r²SCAN predicts that Bi<sub>2</sub>O<sub>2</sub>Te (I4/mmm) has a lattice parameter along the a axis of 3.989 Å and a lattice constant c of 12.79 Å. Measurements on it find a = 3.98, c = 12.7 Å (tetragonal layered).